Calculations on hexagonal Ga4NbZr (P6/mmm) with PBEsol (remark: doubtful: the cell is unstable against strain in DFT) yield a c11 of 87.81 GPa, a c12 of 180.1 GPa, a c13 of 102.5 GPa, a c33 of 196.6 GPa and a c44 of 82.89 GPa. With r2SCAN+rVV10, we obtain for monoclinic PtSeTe (C2/m) a bulk modulus B_0 of 51 GPa. Calculations on MnSe (P-3m1) (+2% biaxial strain in the (0001) plane) with TPSSh yield a magnetic moment of 0.00 μ_B/atom. With PBEsol, we obtain for monoclinic ordered InBr0.8I0.2 (C2/m) (shear strain of +2.4% between the [001] and [010] directions) (remark: doubtful) an electron band mass of 0.22 mₑ. Calculations on rhombohedral Sr2SiGeH12 (R-3m) with HSE06 yield a calculated energy gap of 2.08 eV. With rev-vdW-DF2, we obtain for ZrSnSe4 (P2/m) a V/N of 25.9 A^3/atom. Calculations on monoclinic SiGe5 (P2_1/m) with TM yield an electron band mass of 0.11 mₑ. With PET-MAD-S 1.6 (machine-learned potential), we obtain for ZrNbSi2Bi2 (P4mm) (+2.4% uniaxial strain along [001], other dimensions held) a strain energy per atom of 3.774 meV per atom and an applied uniaxial stress (σ > 0 for tension) of 2.237 GPa. With optPBE-vdW, we obtain for orthorhombic CoFeCrYC (Pmmm) (-4.5% (001) biaxial strain, out-of-plane dimension fixed) a magnetic moment of 0.25 μ_B/atom. Calculations on orthorhombic BiTaLi6O8 (Fmm2) with evGW0@r2SCAN yield a calculated direct band gap of 4.896 eV. Calculations on tetragonal NiPd4Ru4 (I4/mmm) (uniaxial strain ∥ [001]: +3%, transverse dimensions constant) with AM05 yield a density of states within about 0.2 eV of the Fermi energy of 1.566 states/eV per atom. Calculations on tetragonal Cd3SnSSe3 (I4mm) (using the SnGe3SSe3 cell parameters) with r2SCAN yield a mean NN distance of 2.830 Å and an average distance from the Cd site to its 6 nearest neighbors of 2.860 Å. Calculations on triclinic C4H5N3O2 (P1) with PET-OMat-S+D3(BJ) (machine-learned potential) yield a V/N of 9.4 A^3/atom. As measured, it has a volume of 9.69 Å³/atom (105 K, diffraction). Calculations on rhombohedral NiSrBr6 (R-3) with PBEsol yield a V/N of 27.7 A^3/atom. With r2SCAN, we obtain for trigonal BiBaPO6 (P312) an arithmetic mean of the Voigt and Reuss shear moduli of 42.59 GPa, a VRH Young's modulus of 112.4 GPa, a c11 of 215.9 GPa, a c12 of 114.2 GPa and a c13 of 52.22 GPa. With PBEsol, we obtain for orthorhombic PtRuTa2 (Cmmm) an E_f of -0.48 eV per atom. With MACE-MPA-0 (machine-learned potential), we obtain for Ta4VFe5 (P4/mmm) (remark: without LO-TO splitting) a highest optical phonon frequency at Γ of 248 1/cm. With rev-vdW-DF2, we obtain for rhombohedral Ge4Sb2S7 (R-3m) ([1-100] axis strained uniaxially by -3%) a V/N of 21.3 A^3/atom. Calculations on rhombohedral ZrAl2PbO6 (R32) with HSE06 yield a calculated direct band gap of 3.924 eV. With PBEsol, we obtain for rhombohedral BiTh (R-3m) ([0001] axis strained uniaxially by -2%) a ⟨ε_⊥⟩ of 1.062 %. Calculations on RbScGaF7 (Immm) with r2SCAN yield a ρ of 4.111 g/cm^3, a mean NN distance of 2.060 Å, a unit-cell parameter a of 6.357 Å, a unit-cell edge length b of 7.904 Å and a lattice parameter c of 10.71 Å. Calculations on trigonal CdHgMgSe3 (P3m1) with PBEsol (remark: doubtful: the gap is so narrow that the bands may be inverted) yield an electron band mass of 0.04 mₑ. Calculations on monoclinic ordered CdS0.75Se0.25 (Pm) with HSE06 yield a calculated energy gap of 1.92 eV. With BEEF-vdW, we obtain for Li4Au3Sb (I4/mmm) a density of states within about 0.2 eV of the Fermi energy of 0.168 states/eV per atom.